HSE06 hybrid DFT predicts that a (11-20)-oriented surface of ordered Sc0.5Al0.5N [P3m1] (5.0 Å slab) has a theoretical Eg (direct) of 2.832 eV. LAK predicts that Au1 Cr1 S2 [R-3m] has a max. atomic spin moment ms of 2.976 Bohr magnetons. DFT-LDA predicts that the (110) surface of CrTiHfN3 [I4mm] (4.3 Å film) has an electronic DOS in a window of about ±0.2 eV centered on the Fermi energy of 0.355 states/eV per atom, a spin polarisation near the Fermi level of -20.88 % and a max. atomic spin moment ms of 1.610 Bohr magnetons. DFT (PBEsol) gives As_C in zinc-blende SiC (1 out of 27) (remark: doubtful) a total spin moment ms of the cell of 0.234 Bohr magnetons and a max. atomic spin moment ms of 0.002 Bohr magnetons. r2SCAN meta-GGA gives neutral V_Al (site 3 of 3) in Al5 Ga1 N6 [R3] (48 atoms per supercell) a total spin moment ms of the cell of 3 Bohr magnetons and a max. atomic spin moment ms of 0.473 Bohr magnetons. r2SCAN meta-GGA predicts that a (11-20)-oriented surface of As2 Mn2 Sr1 [P-3m1] (5.9 Å slab) (remark: not the ground state) has an electronic DOS in a window of about ±0.2 eV centered on the Fermi energy of 0.500 states/eV per atom, a spin polarisation near the Fermi level of 51.47 % and a max. atomic spin moment ms of 3.407 Bohr magnetons. revPBE+D3(BJ) gives the (11-20) surface of Al2PAs [R3m] (4.0 Å film) an electron affinity χ of 3.60 eV. DFT (PBE) predicts that a neutral Al vacancy (site 3 of 3) in YGa2Al3N6 [Cm] (36-atom cell) has a mean outward NN displacement Δr around the defect of 0.300 angstrom and a max. displacement of host atoms of 0.404 angstrom. DFT-LDA predicts that neutral S_Ni (4-fold site) in Ni3 S4 [I41/amd] (28 atoms per supercell) has an electronic DOS in a window of about ±0.4 eV centered on the Fermi energy of 0.534 states/eV per atom. DFT (PBEsol) predicts that Cl_Se (7-fold site) in Na6 Se4 Zn1 [P63mc] (1 out of 16) has a lattice parameter a of 9.332 angstrom, a unit cell dimension c of 7.103 angstrom, an average nearest-neighbor distance at the doped site of 2.884 angstrom and a volume change per atom of 1.322 %. DFT (PBE) predicts that H2 Li2 Pd1 [Fmmm] (remark: doubtful: it relaxed to a cell whose proportions differ from the given one's by over 8%) has an arithmetic mean of the Voigt and Reuss shear moduli of 30.22 GPa, an E_Hill of 74.37 GPa, a C11 of 74.01 GPa, a C12 of 32.32 GPa, a C13 of 21.83 GPa and a C33 of 118.2 GPa. DFT (PBE) gives Al3 In1 P2 Sb2 [Cm] a theoretical energy band gap of 0.84 eV. DFT-LDA gives C substituting for N (next to 4 Nb and 2 Ta) in TaNbN2 [Pmm2] (25% C) an electronic DOS in a window of about ±0.4 eV centered on the Fermi energy of 0.327 states/eV per atom. r2SCAN+D3(BJ) gives Hf3 S5 Te5 Zr2 [P3m1] a lattice parameter a of 3.790 angstrom and a unit cell dimension c of 31.84 angstrom. PET-OMat-S+D3(BJ) (machine-learned potential) gives Sb1 Sc1 Se2 Te1 [R3m] a volume per atom of 26.7 A^3/atom. DFT (PBE) gives a (001)-oriented surface of α-Fe (9.9 Å slab) an electron work function of 3.86 eV. Measurements on it find a work function of 4.67 eV ((001) face).